## Li3PdAu4 (P4/mmm)
DFT (r2SCAN) results
modulus of elasticity in shear: 25 GPa
Young's modulus (Y): 68 GPa

## monoclinic Y2Sc3Rh2 (C2/m)
DFT (r2SCAN) results
modulus of elasticity in shear: 27 GPa
Young's modulus (Y): 71 GPa

## orthorhombic Sc2SbS (Pnma)
r2SCAN+rVV10 results
modulus of elasticity in shear: 54 GPa
Young's modulus (Y): 133 GPa

## monoclinic Gd2NiPtO6 (P21/c)
DFT (r2SCAN) results
modulus of elasticity in shear: 69 GPa
Young's modulus (Y): 184 GPa

## cubic Ta3CoAl2C (Fd-3m)
DFT (r2SCAN) results
modulus of elasticity in shear: 168 GPa
Young's modulus (Y): 406 GPa

## gamma′-gallium(II) selenide
r2SCAN+rVV10 results
modulus of elasticity in shear: 20 GPa
Young's modulus (Y): 50 GPa

## triclinic Ag4CuIr3(SO4)8 (P-1)
DFT (r2SCAN) results
modulus of elasticity in shear: 24 GPa
Young's modulus (Y): 63 GPa

## Ti4Cu2In5 (P2/m)
DFT (r2SCAN) results
modulus of elasticity in shear: 62 GPa
Young's modulus (Y): 153 GPa

## BaLa2Ta2N6 (I4/mmm)
DFT (r2SCAN) results
modulus of elasticity in shear: 73 GPa
Young's modulus (Y): 185 GPa

## tetragonal V6MoMn (P4/mmm)
DFT (r2SCAN) results
modulus of elasticity in shear: 36 GPa
Young's modulus (Y): 99 GPa

## M-yttrium tantalate
DFT (r2SCAN) results
modulus of elasticity in shear: 78 GPa
Young's modulus (Y): 202 GPa
experiment: YTaO4 (P2/c): Young's modulus = 182 GPa (film, nanoindentation)

## Mn5Si (C2/m)
DFT (r2SCAN) results
modulus of elasticity in shear: 81 GPa
Young's modulus (Y): 196 GPa